Computed values

Formula & Space group & Functional & Remark & Result & experiment \\
\hline
Ba4AgMo5O20 & P-1, #2 & r2SCAN+U & - & maximum magnetic moment on an individual atom 0.42 Bohr magnetons; volume magnetization μ_0M 0.00 T; FM stabilisation energy against the most favourable competing order -16 meV per magnetic atom & - \\
La2ScZrSnSiN & C2/m, #12 & DFT (r2SCAN) & the magnetic order is undecided & maximum magnetic moment on an individual atom 0.16 Bohr magnetons; volume magnetization μ_0M 0.10 T; magnitude of the spin polarization at the Fermi level 0.00 % & - \\
MnV2O3 & C2/m & DFT (r2SCAN) & - & maximum magnetic moment on an individual atom 4.06 Bohr magnetons; volume magnetization μ_0M 0.00 T; FM stabilisation energy against the most favourable competing order -293 meV per magnetic atom & - \\
Ni11V8O32 & P-1, #2 & r2SCAN+U & the magnetic order is undecided & maximum magnetic moment on an individual atom 1.68 Bohr magnetons; volume magnetization μ_0M 0.42 T; FM stabilisation energy against the most favourable competing order 0.0 meV per magnetic atom & - \\
black dioptase (CuSiO3) & - & DFT (r2SCAN) & - & maximum magnetic moment on an individual atom 0.67 Bohr magnetons; volume magnetization μ_0M 0.00 T; FM stabilisation energy against the most favourable competing order -22 meV per magnetic atom & - \\
K3Ti8Sb6Te4 & R-3m, #166 & r2SCAN+rVV10 & - & maximum magnetic moment on an individual atom 0.67 Bohr magnetons; volume magnetization μ_0M 0.00 T; magnitude of the spin polarization at the Fermi level 2 %; FM stabilisation energy against the most favourable competing order -16 meV per magnetic atom & - \\
Rb6Fe6SnSi17O48 & P1, #1 & r2SCAN+U & the magnetic order is undecided & maximum magnetic moment on an individual atom 3.86 Bohr magnetons; volume magnetization μ_0M 0.00 T; FM stabilisation energy against the most favourable competing order -6 meV per magnetic atom & - \\
wolframite-type NiMoO4 & P2/c & DFT (r2SCAN) & - & maximum magnetic moment on an individual atom 1.60 Bohr magnetons; volume magnetization μ_0M 0.00 T; FM stabilisation energy against the most favourable competing order -22 meV per magnetic atom & NiMoO4 (C2/m): ordered moment = 1.45 μB (for Ni, 1.5 K, neutron powder diffraction) \\
MnNiSi & F-43m, #216 & DFT (r2SCAN) & - & maximum magnetic moment on an individual atom 3.29 Bohr magnetons; volume magnetization μ_0M 0.91 T; magnitude of the spin polarization at the Fermi level 21 %; FM stabilisation energy against the most favourable competing order 145 meV per magnetic atom & MnNiSi (Pnma): net moment = 0.873 μB/atom \\
Cr2W10N13 & P4/mbm, #127 & DFT (r2SCAN) & - & maximum magnetic moment on an individual atom 1.99 Bohr magnetons; volume magnetization μ_0M 0.00 T; magnitude of the spin polarization at the Fermi level 0.00 %; FM stabilisation energy against the most favourable competing order -24 meV per magnetic atom & - \\
La5Au2Bi & I4/mcm, #140 & r2SCAN+rVV10 & - & maximum magnetic moment on an individual atom 0.11 Bohr magnetons; volume magnetization μ_0M 0.06 T; magnitude of the spin polarization at the Fermi level 15 %; FM stabilisation energy against the most favourable competing order 7 meV per magnetic atom & - \\
La2FeInO6 & P21/c & hybrid DFT (HSE06) & - & maximum magnetic moment on an individual atom 4.04 Bohr magnetons; volume magnetization μ_0M 0.00 T; FM stabilisation energy against the most favourable competing order -11 meV per magnetic atom & - \\
Mg4TiV3P16O48 & P-1, #2 & r2SCAN+U & the magnetic order is undecided & maximum magnetic moment on an individual atom 2.25 Bohr magnetons; volume magnetization μ_0M 0.15 T; FM stabilisation energy against the most favourable competing order 0.0 meV per magnetic atom & - \\
Zn13CrO14 & P1, #1 & DFT (PBEsol) & - & maximum magnetic moment on an individual atom 2.51 Bohr magnetons; volume magnetization μ_0M 0.00 T; magnitude of the spin polarization at the Fermi level 0.00 %; FM stabilisation energy against the most favourable competing order -7 meV per magnetic atom & - \\
GaIr2O6 & P4_2/mnm, #136 & DFT (r2SCAN) & the magnetic order is undecided & maximum magnetic moment on an individual atom 0.20 Bohr magnetons; volume magnetization μ_0M 0.00 T; magnitude of the spin polarization at the Fermi level 0.00 %; FM stabilisation energy against the most favourable competing order -1 meV per magnetic atom & - \\
Ni6V2W2O17 & R32, #155 & r2SCAN+U+rVV10 & the magnetic order is undecided & maximum magnetic moment on an individual atom 1.69 Bohr magnetons; volume magnetization μ_0M 0.15 T; FM stabilisation energy against the most favourable competing order -2 meV per magnetic atom & - \\
Zr3Tl2B4 & P-3m1, #164 & DFT (r2SCAN) & - & maximum magnetic moment on an individual atom 0.11 Bohr magnetons; volume magnetization μ_0M 0.06 T; magnitude of the spin polarization at the Fermi level 28 %; FM stabilisation energy against the most favourable competing order 6 meV per magnetic atom & - \\
Ni3Pt8Be & P-3m1, #164 & DFT (r2SCAN) & - & maximum magnetic moment on an individual atom 1.13 Bohr magnetons; volume magnetization μ_0M 0.00 T; magnitude of the spin polarization at the Fermi level 0.00 %; FM stabilisation energy against the most favourable competing order -34 meV per magnetic atom & - \\
Ba3SiO & R-3 & r2SCAN+rVV10 & the magnetic order is undecided & maximum magnetic moment on an individual atom 0.22 Bohr magnetons; volume magnetization μ_0M 0.00 T; magnitude of the spin polarization at the Fermi level 0.00 %; FM stabilisation energy against the most favourable competing order -1 meV per magnetic atom & - \\
Ca13Pb2Ti15Tc2O48 & P1, #1 & DFT (r2SCAN) & the magnetic order is undecided & maximum magnetic moment on an individual atom 3.34 Bohr magnetons; FM stabilisation energy against the most favourable competing order -25 meV per magnetic atom & - \\
Cs2RbCuF6 & Fm-3m & r2SCAN+U & - & maximum magnetic moment on an individual atom 1.23 Bohr magnetons; volume magnetization μ_0M 0.00 T; FM stabilisation energy against the most favourable competing order -1 meV per magnetic atom & - \\
TiNb2S6 & P3m1, #156 & r2SCAN+rVV10 & - & maximum magnetic moment on an individual atom 0.43 Bohr magnetons; volume magnetization μ_0M 0.00 T; magnitude of the spin polarization at the Fermi level 0.00 %; FM stabilisation energy against the most favourable competing order -9 meV per magnetic atom & - \\
Li5Mn6O16 & R32, #155 & DFT (r2SCAN) & - & maximum magnetic moment on an individual atom 2.34 Bohr magnetons; volume magnetization μ_0M 0.66 T; magnitude of the spin polarization at the Fermi level 100 %; FM stabilisation energy against the most favourable competing order 11 meV per magnetic atom & - \\
Co2Mn3O8 & P4_332, #212 & r2SCAN+U & - & maximum magnetic moment on an individual atom 2.52 Bohr magnetons; volume magnetization μ_0M 0.26 T; FM stabilisation energy against the most favourable competing order -52 meV per magnetic atom & - \\